r²SCAN gives Tc2TiPa in Fm-3m, #225 a density of 11.34 g/cm³, an energy above competing phases of 107 meV/atom, a cohesive energy of 6.26 eV/atom and a states at Fermi level of 0.92 per eV per atom.
HSE gives Mo3ThCdO12 in P63/m, #176 a volume of 16.1 Å³/atom. When it is measured, the volume is 15.54 Å³/atom (diffraction).
r²SCAN predicts that a (111) slab of Pt3Fe5 in Cmmm, #65 has a surface energy of 2.08 J/m2.
r²SCAN+rVV10 predicts that Sc5Hf5Ge6 in Amm2 (remark: 36% if the elements aren't told apart) has a share of the equilibrium shape on its main form of face of 25 %.
r²SCAN predicts that the (116) surface of Ca2Pt7InP3 in I-4m2 has a surface energy of 1.05 J/m2.
r²SCAN+rVV10 predicts that BaIn in R-3m has a magnetic moment of 0.00 μB/atom.
r²SCAN+U gives VBO4 in I-4, #82 (element: O) an energy of a vacancy of O in a face of 3.37 eV.
r²SCAN predicts that a (110) slab of D022 Ni3W (treated as non-magnetic) has a work function of 4.86 eV.
r²SCAN gives a (01-12) slab of Ti11B24As in R-3m, #166 a work function of 4.23 eV.
r²SCAN predicts that ordered Cd0.5Zn0.5S in I-42d, #122 has a magnetic moment of 0.00 μB/atom.
r²SCAN gives KYMg17 in R3m a magnetic moment of 0.00 μB/atom.
r²SCAN gives Ta5HfC4 in C2/m, #12 a bulk modulus of 263 GPa.
r²SCAN gives InCa3P3 in Pnma, #62 a formation energy of -1.16 eV/atom.
r²SCAN+rVV10 gives a (312) slab of Pt5B2 in C2/c, #15 a work function of 5.57 eV.
r²SCAN predicts that Be8VSi7As12P4 in P1, #1 has a volume of 18.5 Å³/atom.
r²SCAN+rVV10 predicts that BeHo5S4 in I4/m, #87 has a shear modulus of 61 GPa and a Young's modulus of 151 GPa.
r²SCAN gives Co2MoTa3 in Fmm2, #42 a formation energy of -0.12 eV/atom.
r²SCAN gives GaV8C4 in C2/m, #12 a shear modulus of 88 GPa and a Young's modulus of 233 GPa.
r²SCANh gives Cd16Hg16O31S in Cm, #8 a computed band gap with spin-orbit coupling of 1.78 eV, a density of 8.84 g/cm³ and an energy above competing phases of 75 meV/atom.
r²SCANh gives TiIn23Al8P32 in P-42m a computed band gap with spin-orbit coupling of 1.48 eV, a density of 4.19 g/cm³ and an energy above competing phases of 34 meV/atom.
r²SCAN+rVV10 predicts that Ta2NiS4 in P-3m1 has a computed band gap of 0.00 eV.
r²SCAN predicts that Ta5ScC5 in Cm, #8 has a bulk modulus of 259 GPa.
r²SCAN+rVV10 predicts that Ag2TeBr6 in R-3, #148 has an energy of the cheapest swap of two unlike atoms of 1.46 eV.
r²SCAN+rVV10 gives C5H7ON3S·3H2O in P-1 a volume of 8.8 Å³/atom. Experiment gives it a volume of 9.61 Å³/atom (293 K, diffraction).